Simulation summary

YBiTe (space group P4/nmm)
functional: r²SCAN
volume: 30.0 Å³/atom

trigonal Sr2PdC3 (space group P-3m1)
functional: r²SCAN
volume: 21.1 Å³/atom

CsRbCa2F6 (space group Fm-3m)
functional: r2SCAN+rVV10
volume: 17.7 Å³/atom

rhombohedral ordered SnSe0.5S1.5 (space group R-3m)
functional: r2SCAN+rVV10
volume: 24.2 Å³/atom

orthorhombic potassium peroxide (space group Cmce)
functional: r2SCAN+rVV10
volume: 18.4 Å³/atom
measured: volume 19.10 Å³/atom (diffraction)

cubic Tl4CdBr6 (space group Im-3m)
functional: r2SCAN+rVV10
volume: 36.4 Å³/atom

tetragonal CaY2Sn2 (space group P4/mbm)
functional: PBE
volume: 29.1 Å³/atom

hexagonal TiBeGe (space group P63/mmc)
functional: r²SCAN
volume: 13.3 Å³/atom